HSE06 run on Pd2Si3 (palladium silicide) (P63/mmc, #194) finished: computed band gap Eg = 0.00 eV
rMS-RPBEl run on Co2Al2Ge (cobalt aluminum germanide) (P-3m1, #164) finished: electronic DOS in a window of about ±0.2 eV centered on the Fermi energy = 0.631 states/eV per atom
PBEsol run on KRbHgTe (potassium rubidium mercury telluride) (F-43m, #216) finished: real refractive index (193 nm) = 1.667, imaginary refractive index (193 nm) = 1.282, polarization-averaged long-wavelength refractive index = 2.599, refractive index difference ne − no = 0.000
PBEsol run on ordered Mg0.8Zn0.2O (I4/mmm, #139), under an applied pressure of 9 GPa (remark: without LO-TO splitting) finished: ω_max(Γ) = 662 1/cm
HSEsol run on W2SnP (P4mm) finished: elastic stiffness constant C13 = 124.4 GPa, elastic stiffness constant C33 = 285.4 GPa, elastic stiffness constant C44 = 138.9 GPa, ν_VRH = 0.226, longitudinal sound speed in the polycrystalline material = 5.229 km s⁻¹, transverse sound velocity vt of the polycrystalline aggregate = 3.111 km s⁻¹
r²SCAN+D3(BJ)+SOC run on TiSTe (P-6m2) finished: computed band gap Eg = 0.00 eV
PBEsol run on Cu-Au-Sn compound Cu3Au2Sn (C2/m, #12) finished: lowest zone-center optical phonon frequency (negative if imaginary) = 69.93 1/cm
MACE-MPA-0 (machine-learned potential) run on Be2PN3 (Cmc21), at 10 GPa finished: mean atomic volume = 7.6 Å^3/atom
rVV10 run on W4S5Se3 (P3m1), at 1.5 GPa finished: computed min. direct gap = 0.601 eV
PBEsol run on Zr-Sc-In-Al compound ZrSc3In2Al2 (I4mm, #107) finished: mean atomic volume = 20.1 Å^3/atom
DD-r²SCANH+SOC run on F1 H3 K4 (I4/mmm, #139) finished: computed min. direct gap = 6.852 eV
PBEsol run on tetragonal zircon BVO, (001) biaxial strain, ε = +1.6% (remark: without LO-TO splitting) finished: ω_max(Γ) = 849 1/cm [expt.: unstrained BiVO4 (I41/amd): highest zone-centre phonon 858 cm⁻¹ (Raman)]
PBEsol run on C1 N1 Ta1 W1 (P-6m2, #187) finished: elastic stiffness constant C33 = 843.9 GPa, elastic stiffness constant C44 = 250.5 GPa, ν_VRH = 0.227, longitudinal sound speed in the polycrystalline material = 6.733 km s⁻¹, transverse sound velocity vt of the polycrystalline aggregate = 4.003 km s⁻¹, Debye temperature from elastic wave velocities = 602.0 K
PET-OMat-S (machine-learned potential) run on Ti-Au-Cu compound Ti4AuCu (P4/mmm, #123) finished: mean atomic volume = 16.3 Å^3/atom
HSE06 run on herzenbergite (tin(II) sulfide) finished: computed min. direct gap = 1.696 eV [expt.: smallest direct gap 1.28 eV (orthorhombic puckered-layer (Pmcn), 300 K, polarized reflection/transmission)]
HSE06 run on Mg6ZnO7 (R-3m), at 2 GPa finished: computed band gap Eg = 5.49 eV
PBEsol run on Ta-Pd compound TaPd5 (Cmmm, #65), +2.4% (010) biaxial strain, out-of-plane dimension fixed (remark: without LO-TO splitting) finished: ω_max(Γ) = 198 1/cm
PBEsol run on ZnAl2SnP4 (I-42m) finished: hole effective mass (harmonic mean over directions) = 0.250 m₀, G_VRH = 42.88 GPa, E_Hill = 109.2 GPa, elastic stiffness constant C11 = 119.0 GPa, elastic stiffness constant C12 = 61.49 GPa
HSE06 run on Cu2 Mg1 S1 Se1 Si1 Te2 (Cm, #8) finished: mean atomic volume = 24.0 Å^3/atom
r²SCAN+D3(BJ) run on Sb2 Se2 Te1 (R3m, #160), uniaxial strain ∥ [0001]: +1% finished: mean atomic volume = 29.0 Å^3/atom [expt.: unstrained Sb2 Se2 Te1 (R3m): volume 28.79 Å³/atom (diffraction)]
HSE06 run on Ag1 Hg1 Li1 S4 Si1 (I-4, #82) finished: mean atomic volume = 21.6 Å^3/atom
HSE06 run on W-Fe compound WFe4 (Fmmm, #69) finished: computed band gap Eg = 0.00 eV
HSE06 run on La-Cu-Al compound La2CuAl3 (P3m1, #156) finished: formation energy = -0.46 eV per atom
r2SCAN run on Ta-W-Pt compound Ta6WPt (I4/mmm, #139) finished: formation energy = -0.22 eV per atom
PBEsol run on Ni-Pd-In compound Ni3PdIn4 (Im-3m, #229) (remark: without LO-TO splitting) finished: ω_max(Γ) = 210 1/cm
r2SCAN run on YAl2N3 (yttrium aluminum nitride) (Cmc21, #36) finished: lowest zone-center optical phonon frequency (negative if imaginary) = 150.5 1/cm, directionally averaged lattice thermal conductivity κL at 300 K = 18.48 W/m-K, mean κ_lat of the monoisotopic crystal at T = 300 K = 18.49 W/m-K
rev-vdW-DF2 run on aluminum monoselenide (AlSe) (R3m, #160) (remark: without LO-TO splitting) finished: ω_max(Γ) = 450 1/cm
r2SCAN run on Mo1 Nb1 Se3 Te1 (P3m1, #156) finished: computed band gap Eg = 0.00 eV
PBEsol run on Ni2In (Fd-3m) finished: electronic DOS in a window of about ±0.2 eV centered on the Fermi energy = 1.296 states/eV per atom, G_VRH = 36.06 GPa, E_Hill = 100.5 GPa, elastic stiffness constant C11 = 200.9 GPa, elastic stiffness constant C12 = 137.6 GPa, elastic stiffness constant C44 = 39.32 GPa
r²SCAN+rVV10 run on HgWO4 (I41/a) finished: mean atomic volume = 12.8 Å^3/atom [expt.: HgWO4 (C2/c): volume 13.47 Å³/atom (295 K, diffraction)]
PBEsol run on InScO3 (Imma) finished: hole effective mass (harmonic mean over directions) = 0.995 m₀, G_VRH = 75.85 GPa, E_Hill = 197.3 GPa, ν_VRH = 0.300, longitudinal sound speed in the polycrystalline material = 6.830 km s⁻¹
HSE06 run on Co2 Cu1 Pt1 Ti2 W2 (Fmmm, #69) finished: electronic DOS in a window of about ±0.4 eV centered on the Fermi energy = 0.611 states/eV per atom, G_VRH = 94.16 GPa, E_Hill = 249.1 GPa, highest phonon frequency at q = 0 for the cell used in the calculation = 333.0 1/cm, ΔE_mix vs. Pmmm TiWCoPt and Pmmm TiWCoCu = 11.16 meV atom⁻¹, ν_VRH = 0.323